Calculated properties

Task: estimate the HSE06 result for cadmium-site germanium in Ag$_{2}$CdSiS$_{4}$ (Pmn2$_{1}$) (substitution level 1/4).
Answer: calculated largest eigenvalue gap in the neighborhood of the Fermi level 2.320 eV and calculated E$_{LUMO}$ − E$_{HOMO}$ 2.320 eV
When undoped Ag2CdSiS4 (Pmn21) is measured, the band gap is 2.56 eV (powder, diffuse reflectance).

Q: What does r2SCAN give for the (110) face of SrNiIn$_{4}$ (Cmcm) (4.3-Å-thick slab)?
A: The work function φ is 3.66 eV.

Task: estimate the PBEsol result for BaCa3Sn2Sb4 (C2).
Answer: E$_{form}$ -0.73 eV per atom

Q: What does PBEsol give for La6CO5 (C2/m)?
A: The density of states within about 0.4 eV of the Fermi energy is 0.370 states/eV per atom.

Q: What does PBEsol give for the (10$\bar{1}$0) face of BaTlSb (P6$_{3}$mc) (12.6-Å-thick slab)?
A: The calculated energy gap is 0.34 eV.

Q: What does MS2 give for a neutral S interstitial in TiSn3S7Se (R3m) (24-atom cell, from the pure elements) (remark: doubtful: it includes the strain energy of another functional's geometry)?
A: The defect formation enthalpy ΔH$_{f}$ is 1.04 eV.

Task: estimate the MACE-MPA-0 (machine-learned potential) result for ordered Ba$_{0.25}$Sr$_{0.5}$Ca$_{0.25}$MgCoGa$_{2}$ (I4/mmm).
Answer: V/N 21.3 A^3/atom

Q: What does r2SCAN give for the (100) surface of SrAuCuSi2 (I-4m2) (8.5 Å film)?
A: The mean NN distance is 2.579 Å, the film thickness measured between the outermost atomic centers is 6.636 Å and the smallest interatomic separation is 2.395 Å.

Task: estimate the PET-OMat-S+D3(BJ) (machine-learned potential) result for Se$_{18}$S$_{8}$I (C2) (dopant pair: middle).
Answer: E$_{int}$ of the pair (< 0 for attraction) 0.027 eV

Task: estimate the HSE12 result for a neutral Ir vacancy (10-fold site) in Y5Ir3 (Cc) (32-atom cell).
Answer: density of states within about 0.4 eV of the Fermi energy 0.537 states/eV per atom

Task: estimate the r2SCAN result for neutral antisite gold on the tin sublattice (next to 4 Au, 3 Sb and 3 Sn) in Au$_{2}$InSn$_{2}$Sb (R3m) (24 atoms per supercell).
Answer: density of states within about 0.4 eV of the Fermi energy 0.358 states/eV per atom

Q: What does r2SCAN give for K2NaTiOF5 (I4mm)?
A: The V/N is 14.3 A^3/atom.